formula; space group; system; theory; remark; result; expt.
Mg2SSe; P4/mmm; -; PBE; -; theoretical lowest direct bandgap 2.230 eV; -
tetragonal In4PAsSb2; I-4; +1.5% biaxial (001) strain at constant perpendicular cell length; LDA; -; "⟨d_NN⟩ 2.642 Å; minimum distance from As to its nearest neighbors 2.648 Å; longest As–neighbour distance in the first coordination sphere 2.648 Å"; -
cubic hafnium diselenide; Pa-3; -; CHGNet 0.3.0+D3(BJ) (machine-learned potential); -; mean atomic volume 23.3 A^3/atom; -
tetragonal La2RuAlO6; P4/mmm; -; LDA; -; mean atomic volume 11.2 A^3/atom; -
face-centered cubic hafnium; -; -; PBE; -; "density of states within about 0.2 eV of the Fermi energy 1.496 states/eV per atom; average electron speed at the Fermi level 4.433 10⁵ m/s; isotropically averaged Drude plasma energy 6.178 eV; ρ_0λ averaged over transport directions 6.322 10⁻¹⁶ Ω m²"; -
Ti2VCu3; P3m1; on the lattice of Ti2TaCu3; r²SCAN+SOC; -; theoretical E_g 0.00 eV; -
InCuNiSn; Pmn21; on the lattice of AgCuNiSn; rev-vdW-DF2; -; density of states within about 0.2 eV of the Fermi energy 0.373 states/eV per atom; -
cubic AlCu; Pm-3m; 6 GPa; PET-OMAD-S (machine-learned potential); -; mean atomic volume 12.3 A^3/atom; AlCu (C2/m) at ambient pressure: volume 14.03 Å³/atom (diffraction)
trigonal SnSi2; P-3m1; fixed GeSi2 cell; PBE; -; "⟨d_NN⟩ 2.323 Å; mean distance between the tin site and the 4 closest atoms 2.506 Å"; -
hexagonal TiSiC2; P6_3mc; -; PBE; doubtful: it includes the strain energy of another functional's geometry; ΔH_f -0.11 eV atom⁻¹; -
rhombohedral SnSi6C7; R3m; -2% (0001) biaxial strain; GFN1-xTB (tight binding); -; theoretical E_g 1.80 eV; -
monoclinic SnPtSe4; P2/c; uniaxially strained by -2.4% along [010]; rev-vdW-DF2; -; mean atomic volume 24.1 A^3/atom; -
monoclinic CsLuC2O6; C2/c; +2% uniaxial deformation along [100], cell otherwise fixed; PET-OMat-S (machine-learned potential); -; "strain energy 1.785 meV atom⁻¹; longitudinal stress in uniaxial tension (+) or compression (−) 1.793 GPa"; -
monoclinic Pt3Fe; C2/m; -; PBEsol; not the ground state; ΔH_f -0.12 eV atom⁻¹; Pt3Fe (Pm-3m): formation enthalpy -82.78 kJ/mol (high-temperature direct synthesis calorimetry)
Sc2InN3; P-3m1; -; MS2; -; mean atomic volume 11.8 A^3/atom; -
trigonal BiSbTe2; P3m1; uniaxially strained by +1.2% along [1-100]; MACE-MPA-0+D3(BJ) (machine-learned potential); -; mean atomic volume 33.3 A^3/atom; -